Simulation summary

trigonal Ta2Co9Si in P-3m1, #164 by r2SCAN → volume 11.5 Å³/atom
orthorhombic Zr3CO4 in Pnma, #62 by r2SCAN+rVV10 → volume 11.1 Å³/atom
monoclinic BiCuInSe4 in C2/m, #12 by r2SCAN+rVV10 → volume 26.5 Å³/atom
AlB2-type manganese diboride by r2SCAN → volume 7.9 Å³/atom [experiment: volume = 7.93 Å³/atom (diffraction)]
monoclinic NaMoAsS in Pm, #6 by r2SCAN+rVV10 → volume 18.0 Å³/atom
trigonal Ni2Pt7 in P-31m, #162 by r2SCAN → volume 14.6 Å³/atom
trigonal ScZn2Ge3 in P3m1, #156 by r2SCAN → volume 19.0 Å³/atom
SrTcO3 in Pnma by HSE06 → volume 12.3 Å³/atom